Ti4S6SeTe (space group P3m1) | vdW-DF-cx | near-Fermi-level density of states (DOS, window half-width ≈ 0.4 eV) 0.371 states/eV per atom
SnZnAg$_2$S$_4$ (space group Ama2) | r2SCAN (remark: doubtful: it includes the strain energy of another functional's geometry) | total energy with respect to the I$\bar{4}$2m-ordered phase 13.16 meV/atom
Cd$_4$Au$_5$ (space group I4/mmm) | PET-MAD-S 1.6 (machine-learned potential) (remark: without LO-TO splitting) | highest Γ-point phonon frequency 128 cm^-1
CI$_2$Se$_4$ (space group Pna2$_1$), at a pressure of 4 GPa | HISS | electron band mass 0.36 mₑ
BaSb$_3$ (space group P2$_1$/c) | revTPSS (remark: doubtful) | harmonic mean of the directional hole effective masses 0.404 mₑ
CuLa$_2$N$_3$ (space group Immm) | PBEsol | atomic volume 14.6 Å^3/atom
SnCdTlKSe$_4$ (space group I222) | HSE06 | calculated direct band gap 2.786 eV
Hg$_3$PbTe$_4$ (space group P$\bar{4}$3m) | PBEsol | isotropic shear modulus μ (Hill approximation) 4.11 GPa | Hill-averaged Young's modulus 11.89 GPa | elastic stiffness constant C$_{11}$ 43.72 GPa | elastic stiffness constant C$_{12}$ 33.57 GPa | elastic stiffness constant C$_{44}$ 3.57 GPa | polycrystalline Poisson's ratio ν (Hill average) 0.446
L12 SnPt$_3$, [110], [001] shear strain component = +3.6% | HISS | near-Fermi-level density of states (DOS, window half-width ≈ 0.2 eV) 0.218 states/eV per atom | Fermi velocity averaged over the Fermi surface 4.127 10⁵ m/s | total energy per atom referenced to zero strain 6.352 meV/atom | shearing stress (τ) 3.487 GPa
Pd2BiTe (space group P-6m2), -1.2% uniaxial strain along [1-100] | r2SCAN | unit cell dimension a 4.217 Å | c-axis length 5.701 Å | crystallographic density D$_x$ 10.29 g/cm^3 | average nearest-neighbor distance ⟨d$_{NN}$⟩ 2.823 Å | minimum first-shell distance around Te 2.822 Å | longest Te–X distance (X = first-shell neighbor) 2.831 Å
CdPb$_4$SeTe$_4$ (space group I4/mmm) | GFN1-xTB (tight binding) | lowest q = 0 optical phonon frequency ν$_{opt}$ (minus sign if imaginary) 21.03 cm^-1
post-perovskite Fe2O3 (space group Cmcm), -1.6% biaxial strain in the (001) plane | PBEsol+DMFT | maximum PM-phase persistent d-shell moment 4.727 Bohr magnetons | largest instantaneous d-electron local moment 4.752 Bohr magnetons
K$_2$TeO$_4$ (space group I4/mmm) | SevenNet-0 (machine-learned potential) | lowest q = 0 optical phonon frequency ν$_{opt}$ (minus sign if imaginary) 130.4 cm^-1
Mn5MoSi2 (space group P-4m2) | PET-OMat-S (machine-learned potential) | isotropic shear modulus μ (Hill approximation) 113.7 GPa | Hill-averaged Young's modulus 289.0 GPa | elastic stiffness constant C$_{11}$ 365.4 GPa | elastic stiffness constant C$_{12}$ 130.3 GPa | elastic stiffness constant C$_{13}$ 138.3 GPa | elastic stiffness constant C$_{33}$ 346.3 GPa
Pt$_4$VSi$_5$ (space group P3m1) | SCAN+rVV10 | E$_{form}$ -0.67 eV atom⁻¹
SrBa$_3$Ge$_2$O$_6$ (space group P$\bar{3}$m1) | HSE06 | calculated bandgap energy 3.12 eV
Ge$_5$Si$_5$C$_2$ (space group Cm) | MS-PBEl | calculated bandgap energy 0.00 eV
Na$_2$SrS$_2$ (space group I4/mmm) | rMGGAC | calculated direct band gap 3.512 eV
Nb3WC2N2 (space group P3m1) | r2SCAN | optical reflectivity at a wavelength of 589 nm 45.09 % | index of refraction at 589 nm 4.282 | index of refraction at 193 nm 2.228 | k at 193 nm 2.395
Zn$_3$SeTe$_2$ (space group C222), +0.75% (001) biaxial strain | HLE17 | harmonic mean of the directional hole effective masses 0.373 mₑ
Ni$_4$PtCoMn$_4$ (space group P4/m), +3% (001) biaxial strain | LDA (remark: not the ground state) | net magnetization 1.58 μ_B/atom
Mn$_6$NO (space group R$\bar{3}$) | SevenNet-l3i5 (machine-learned potential) (remark: not the ground state) | isotropic shear modulus μ (Hill approximation) 103.3 GPa | Hill-averaged Young's modulus 254.9 GPa | elastic stiffness constant C$_{11}$ 286.1 GPa | elastic stiffness constant C$_{12}$ 111.0 GPa | elastic stiffness constant C$_{13}$ 78.91 GPa | elastic stiffness constant C$_{33}$ 325.9 GPa
HfGeO$_4$ (space group Cmmm) | MACE-MPA-0 (machine-learned potential) | atomic volume 11.2 Å^3/atom; vs measured: HfGeO4 (I41/a): volume 10.34 Å³/atom (diffraction)
Al$_3$Ag$_2$ (space group I4/mmm), cell parameters taken from Cu$_2$Al$_3$ | HLE17 | near-Fermi-level density of states (DOS, window half-width ≈ 0.2 eV) 0.361 states/eV per atom